When rhombohedral ZnNiPd2Sc4(11-20) [R-3m, no. 166] (slab thickness = 4.6 Å) is calculated with r2SCAN, the γ_surf is 1.26 J/m².

When a Pb substitutional on Sn (Pb_Sn) in triclinic SnZnCu2SSe3 [P1, no. 1] (sublattice concentration 1/4) is calculated with r2SCAN, the ΔE_sub is 0.56 eV.

When an As substitutional on O (As_O) (5-fold site) in monoclinic NbLaBa2O6 [C2/m, no. 12] (sublattice concentration 1/24) is calculated with PBEsol, the computed largest Eg near the Fermi energy is 1.260 eV and the computed occupied-unoccupied gap is 0.453 eV.

We ran HSE06 on the (100) surface of Y2AuSi2 [P4/mbm] (10.2 Å film) (remark: doubtful) and found that its electron work function is 3.08 eV.

When a F substitutional on O (F_O) (next to 2 Hf and 1 Nb) in tetragonal NbHfO4 [P-42_1m, no. 113] (sublattice concentration 1/16) is calculated with PBEsol, the ΔE_sub is 0.65 eV.

We ran PBEsol on monoclinic GaCuOS(0 0 1) [P2_1/c, no. 14] (slab thickness = 8.8 Å) and found that its EA is 3.94 eV.

We ran r2SCAN+rVV10+SOC on TiS [P-6m2] and found that its DOS near EF (about ±0.4 eV) is 0.268 states/eV per atom.

When monoclinic Au2ThK2Te4(1 0 0) [C2/m, no. 12] (slab thickness = 8.1 Å) is calculated with HSEsol, the EA is 3.71 eV.

We ran r2SCAN on the (110) surface of Ta2WMn [P4/mmm] (11.0 Å film) (remark: doubtful: a missing or small moment may come from starting with too little spin, or none) and found that its electron work function is 4.77 eV.

We ran r2SCAN on a neutral O-site vacancy (V_O) (next to 1 Hf and 2 Mo) in orthorhombic MoHfO4 [Cmmm, no. 65] (24-atom host supercell) and found that its mean outward NN displacement Δr around the defect is -0.064 angstrom and its largest displacement of a host atom is 0.121 angstrom.

When rhombohedral InZn2Sr(11-20) [R3m, no. 160] (slab thickness = 6.6 Å) is calculated with PBEsol, the electron work function is 3.47 eV.

We ran PBEsol on monoclinic In2Ag2GeO6(1 1 0) [C2/m, no. 12] (slab thickness = 9.4 Å) and found that its computed minimum direct energy gap is 0.745 eV.

We ran HSE06 on a Bi substitutional on Se (Bi_Se) (site 3 of 3) in monoclinic MoW3Se3Te5 [Cm, no. 8] (sublattice concentration 1/6) (remark: doubtful: a missing or small moment may come from starting with too little spin, or none) and found that its cell spin magnetic moment is 0.000 μB and its maximum local spin moment is 0.000 μB.

We ran r2SCAN+rVV10 on rhombohedral NiCoMo2Si2(11-20) [R3m, no. 160] (slab thickness = 5.8 Å) and found that its computed E_gap is 0.00 eV.

In the lab, PuBi (Fm-3m) shows an ordered moment of 0.5 μB (for Pu). When NaCl-type plutonium monobismuthide is calculated with HSEsol (remark: not the ground state), the DOS near EF (about ±0.4 eV) is 1.404 states/eV per atom, the spin polarization near the Fermi level is 79.58 % and the maximum local spin moment is 5.113 μB.

We ran BEEF-vdW on an Au substitutional on Cu (Au_Cu) (site 2 of 3) in monoclinic Cu5CoY6 [C2/m, no. 12] (sublattice concentration 1/10) and found that its DOS near EF (about ±0.4 eV) is 0.755 states/eV per atom.

When Ir substituting for Co in WCo [P63/mmc] (1 in 18) is calculated with r2SCAN, the a-axis lattice constant is 4.815 angstrom, the lattice parameter c is 7.763 angstrom, the average bond length at the dopant site (12 nearest neighbors) is 2.648 angstrom and the relative variation of the volume per atom is 1.161 %.

When a neutral native Sb interstitial (Sb_i) in tetragonal In4PAs2Sb [P-4m2, no. 115] (relative to the pure elements, supercell of 32 atoms) is calculated with PET-OMat-S (machine-learned potential), the E_f is 2.31 eV.

When monoclinic Al3In2P2As3(1 0 0) [C2, no. 5] (slab thickness = 9.1 Å) is calculated with HSE06, the computed E_gap is 1.66 eV.

We ran PBEsol+DMFT on VWC2 [P4/mmm] and found that its computed E_gap is 0.00 eV.

When tetragonal BiVLu2O8 [I-4, no. 82] is calculated with PBEsol, the volume per atom is 12.0 Å^3/atom.

We ran PBEsol on a Cu substitutional on Au (Cu_Au) in tetragonal SnAuPd [I4mm, no. 107] (sublattice concentration 1/9) and found that its ΔE_sub is 0.18 eV.

When tetragonal CrTi2Zr2N5(1 1 0) [I4mm, no. 107] (slab thickness = 6.6 Å) is calculated with HSE06 (remark: not the ground state; doubtful: it includes the strain energy of another functional's geometry), the γ_surf is 1.13 J/m².

We ran HSE12s on monoclinic SnHfSr2Ba2S8 [Pm, no. 6] (remark: doubtful: it includes the strain energy of another functional's geometry) and found that its formation energy referenced to the P21/m phases of BaSrSnS4 and BaSrHfS4 is 0.319 meV per atom.